{"compound": "monoclinic Na₂KRbI₄", "space_group": "P2/m", "method": "r2SCAN+rVV10", "mean Bader basin volume (Rb) [Å³]": 29.0, "mean Bader basin volume (K) [Å³]": 23.0, "mean Bader basin volume (Na) [Å³]": 10.6, "mean Bader basin volume (I) [Å³]": 59.4}
{"compound": "orthorhombic ThAuRbS₃", "space_group": "Cmcm", "method": "hybrid DFT (HSE06)", "calculated least direct gap [eV]": 3.15, "calculated band gap with spin-orbit coupling [eV]": 3.12, "calculated least direct gap with spin-orbit coupling [eV]": 3.12}
{"compound": "monoclinic Mo₂S₃", "space_group": "P2₁/m", "method": "DFT (r2SCAN)", "states at the Fermi level [per eV per atom]": 0.33}
{"compound": "monoclinic FeCuBr₂Cl₂", "space_group": "C2", "method": "r2SCAN+U+rVV10", "distance to the next valence band of its spin [eV]": 0.01}
{"compound": "Ba7Fe5Ge2O20", "space_group": "R-3m", "method": "r2SCAN+U", "electrons per atom (filled shells, Ge 4p)": 1.0, "band centre from the Fermi level (filled shells, Ge 4p) [eV]": -4.37, "electrons per atom (filled shells, O 2p)": 5.2, "band centre from the Fermi level (filled shells, O 2p) [eV]": -2.74}
{"compound": "monoclinic Pd₈NbTa₂", "space_group": "C2/m", "method": "DFT (r2SCAN)", "interband ε2 (0.5 eV)": 64, "interband ε2 (0.75 eV)": 45, "interband ε2 (1 eV)": 35, "interband ε2 (1.25 eV)": 31, "interband ε2 (1.5 eV)": 31, "interband ε2 (2 eV)": 27}
{"compound": "monoclinic CsAlSe₂O₈", "space_group": "C2/m", "method": "DFT (r2SCAN)", "energy above hull [meV/atom]": 0.0, "cohesive energy [eV/atom]": 4.18, "density [g/cm³]": 3.87}
{"compound": "orthorhombic RuNiMg₂Ge₂", "space_group": "Ibam", "method": "DFT (r2SCAN)", "volume [Å³/atom]": 16}
{"compound": "orthorhombic Au₅LaSi₂", "space_group": "Immm", "method": "DFT (r2SCAN)", "permittivity at 633 nm (ε1)": -3.3, "permittivity at 633 nm (ε2)": 18}
{"compound": "monoclinic UTl₂LiS₄", "space_group": "P2/m", "method": "DFT (r2SCAN)", "hole mass (at 7° from the normal to the ab plane) [m_e]": 2.4, "hole mass (along b) [m_e]": 14, "hole mass (at 7° from a) [m_e]": 28}
{"compound": "Fe4OF6", "space_group": "C2/c", "method": "r2SCAN+U", "gap slope with pressure [meV/GPa]": 9.8, "calculated gap slope with log volume [eV]": -1.13, "calculated least direct gap slope with log volume [eV]": -1.19, "log moment slope with log volume": 0.06, "hydrostatic bulk modulus [GPa]": 116}
{"compound": "rhombohedral Sr₇PoBr₁₂", "space_group": "R3̄", "method": "r2SCAN+rVV10", "formation energy [eV/atom]": -2.3}
{"compound": "MgMn3Ru3P4", "space_group": "P-6m2", "method": "DFT (r2SCAN)", "density [g/cm³]": 6.88}
{"compound": "tetragonal CdZnSe₄C₄N₄", "space_group": "I4̄", "method": "DFT (r2SCAN)", "shear modulus [GPa]": 4.2, "Young's modulus [GPa]": 11.1, "Poisson ratio": 0.31, "density [g/cm³]": 3.21, "hydrostatic bulk modulus [GPa]": 7.5, "universal anisotropy index": 2.6, "measured": "density = 3.338 g/cm³ (tetragonal, single crystal, X-ray density)"}
{"compound": "orthorhombic SnGa₅Ca₂", "space_group": "Cmcm", "system": "Mössbauer signal from 119Sn nuclei", "method": "DFT (r2SCAN)", "isomer shift against CaSnO3 or SnO2 (Sn) [mm/s]": 1.85, "quadrupole splitting (Sn) [mm/s]": 0.98, "field gradient Vzz (Sn) [×10²¹ V/m²]": -11.8, "field gradient's asymmetry (Sn)": 0.07}
{"compound": "MgZr5N6", "space_group": "C2/m", "method": "DFT (r2SCAN)", "reflectance (450 nm) [%]": 16, "reflectance (550 nm) [%]": 74, "reflectance (633 nm) [%]": 82, "reflectance (650 nm) [%]": 83}
{"compound": "orthorhombic RuZrY₂", "space_group": "Imm2", "method": "DFT (r2SCAN)", "electrons per atom (filled shells, Y 4d)": 2.1, "band centre from the Fermi level (filled shells, Y 4d) [eV]": -1.53, "electrons per atom (filled shells, Zr 4d)": 3.0, "band centre from the Fermi level (filled shells, Zr 4d) [eV]": -1.66, "electrons per atom (filled shells, Ru 4d)": 7.4, "band centre from the Fermi level (filled shells, Ru 4d) [eV]": -2.20}
{"compound": "tetragonal Cu₂La₂AsO₂Se", "space_group": "P4mm", "method": "DFT (r2SCAN)", "interband ε2 (3 eV)": 2.4, "interband ε2 (5 eV)": 4.8}
{"compound": "LaY3N4", "space_group": "P2/c", "method": "DFT (r2SCAN)", "energy above hull [meV/atom]": 44, "cohesive energy [eV/atom]": 6.24, "density [g/cm³]": 6.12}
{"compound": "beta-TaLi₃O₄", "method": "hybrid DFT (HSE06)", "calculated band gap [eV]": 6.2, "measured": "smallest direct gap = 4.85 eV (diffuse reflectance)"}
{"compound": "Cu2NiS4", "space_group": "Imma", "method": "DFT (r2SCAN)", "reflectance (450 nm) [%]": 48, "reflectance (550 nm) [%]": 53, "reflectance (633 nm) [%]": 53, "reflectance (650 nm) [%]": 53}
{"compound": "monoclinic Na₅RbI₆", "space_group": "C2/m", "method": "r2SCAN+rVV10", "field gradient Vzz (Rb) [×10²¹ V/m²]": 0.55, "field gradient's asymmetry (Rb)": 0.65, "quadrupole coupling size (Rb) [MHz]": 1.76, "highest NQR line (Rb) [MHz]": 0.940}
{"compound": "C3H4N6O", "space_group": "P21/c", "method": "r2SCAN+rVV10", "elastic constant (C44) [GPa]": 12.8, "elastic constant (C55) [GPa]": 4.1, "elastic constant (C66) [GPa]": 7.6, "elastic constant (C15) [GPa]": 0.9, "elastic constant (C25) [GPa]": -2.1, "elastic constant (C35) [GPa]": -2.1}
{"compound": "orthorhombic HfMgSr₂S₅", "space_group": "Cmc2₁", "method": "DFT (r2SCAN)", "elastic constant (C44) [GPa]": 28.0, "elastic constant (C55) [GPa]": 23.7, "elastic constant (C66) [GPa]": 32.2}
{"compound": "rhombohedral ordered Zr₀.₅Ti₀.₅F₃", "space_group": "R3̄m", "method": "hybrid DFT (HSE06)", "calculated least direct gap [eV]": 1.92}
{"compound": "orthorhombic Rh₄Sr₃Si₄", "space_group": "Immm", "method": "DFT (r2SCAN)", "unscreened plasma energy of free electrons [eV]": 3.29, "least unscreened plasma energy over polarisations [eV]": 1.88, "lowest plasmon [eV]": 14.51, "plasmonic quality −ε1/ε2 at 633 nm": 0.15, "sunlight absorbed by an opaque piece [%]": 43, "daylight through a 10 nm film [%]": 33}
{"compound": "orthorhombic ZnBaO₂", "space_group": "Pna2₁", "method": "DFT (r2SCAN)", "nearest neighbours (Zn–O) [Å]": 1.97, "nearest neighbours (Ba–O) [Å]": 2.52}
{"compound": "tetragonal SnSr₃Se₄", "space_group": "P4/mmm", "method": "r2SCAN+rVV10", "electron mass (in the ab plane) [m_e]": 0.12, "electron mass (along c) [m_e]": 16}
{"compound": "orthorhombic PdTi₆C₄", "space_group": "Cmcm", "method": "DFT (r2SCAN)", "interband ε2 (3 eV)": 15, "interband ε2 (5 eV)": 11}
{"compound": "Ni2NbGa", "space_group": "P63/mmc", "method": "DFT (r2SCAN)", "electrons per atom (filled shells, Ga 4p)": 2.6, "band centre from the Fermi level (filled shells, Ga 4p) [eV]": -3.56}
{"compound": "BaCuAuGe2", "space_group": "I-4m2", "method": "DFT (r2SCAN)", "plasma frequency [eV]": 5.18, "rms Fermi velocity [×10⁵ m/s]": 7.93, "resistivity times mean free path [×10⁻¹⁶ Ω m²]": 14.9, "lowest plasma frequency [eV]": 4.85, "highest plasma frequency [eV]": 5.80, "resistivity times mean free path along best axis [×10⁻¹⁶ Ω m²]": 13.2}
{"compound": "orthorhombic Ir₂RhMg", "space_group": "Imma", "method": "DFT (r2SCAN)", "states at the Fermi level per eV per atom of its element (Rh 4d)": 0.86, "states at the Fermi level per eV per atom of its element (Ir 5d)": 0.95}